First-principles data

Task: estimate the HSE06+D3 result for BiIn7Sb24S48 [Cm].
Answer: formation energy from the elements -0.28 eV per atom

Q: What does r²SCAN give for a single barium impurity atom in Nb5B6 [Cmmm]?
A: The ΔH_sol(Ba on Nb site) is 7.84 eV, the solution energy of Ba on the Nb site at saturation is 7.84 eV and the Ba_Nb defect relaxation volume ΔV_rel is 12.1 Å^3.

Task: estimate the r²SCAN result for LiCeO2 [P21/c].
Answer: ρ 5.88 g cm⁻³, energy relative to the most stable decomposition products 12 meV atom⁻¹ and cohesive energy (E_coh) 5.82 eV per atom

Q: What does r²SCAN give for MoPt5 [Cmmm]?
A: The incompressibility is 271 GPa.

Task: estimate the HSE result for Bi4O7 [P-1].
Answer: calculated energy gap 2.40 eV
As measured, Bi4O7 (P-1) has a band gap of 1.82 eV (powder, UV-vis diffuse reflectance).

Q: What does r²SCAN+rVV10 give for Ba3AlP3 [Cmce]?
A: The shear modulus G is 21 GPa and the Young's modulus of elasticity is 54 GPa.

Task: estimate the r²SCAN+rVV10 result for KSn3Te4 [Cmmm].
Answer: V/N 32.6 Å³ per atom

Q: What does r²SCAN+rVV10 give for Ba6ZrS8(311) [Fm-3m]?
A: The surface energy γ is 0.71 J/m².

Q: What does r²SCAN give for Ta4ZnB [P4/mcc]?
A: The average surface energy γ_avg of the Wulff particle is 2.86 J/m², the relative area of the most exposed facet family in the Wulff construction is 26 %, the ECS flatness is 1, the degree of elongation of the equilibrium particle shape is 1.05, the sphericity of the Wulff shape is 0.97 and the formation energy of a 5 nm nanoparticle is -0.018 eV per atom.

Q: What does RPBE give for CeGeSi(105) [I41md]?
A: The Ead of H using RPBE is -0.05 eV.

Task: estimate the r²SCAN result for HoCuIn [P-62m].
Answer: shear modulus G 46 GPa and Young's modulus of elasticity 116 GPa

Q: What does HSE give for PbZrO4 [P2/c]?
A: The calculated energy gap is 3.29 eV.

Q: What does r²SCAN give for LiCuIn2Se4 [I-4]?
A: The formation energy from the elements is -0.80 eV per atom.

Task: estimate the r²SCAN result for an O interstitial defect (O_i) in Pt3Sn2Sb4 [Pm].
Answer: Eb of one added O atom 1.01 eV, lattice volume expansion due to a single oxygen interstitial 9.6 Å^3 and change in total magnetic moment of the cell on adding one O atom 0.00 Bohr magnetons

Q: What does r²SCAN give for FeNi5Al2 [Pbam]?
A: The ρ is 7.48 g cm⁻³, the energy relative to the most stable decomposition products is 16 meV atom⁻¹, the cohesive energy (E_coh) is 4.77 eV per atom and the density of states at the Fermi level is 0.45 per eV per atom.

Q: What does r²SCAN give for Sr2HgIn3 [Cm]?
A: The incompressibility is 41 GPa.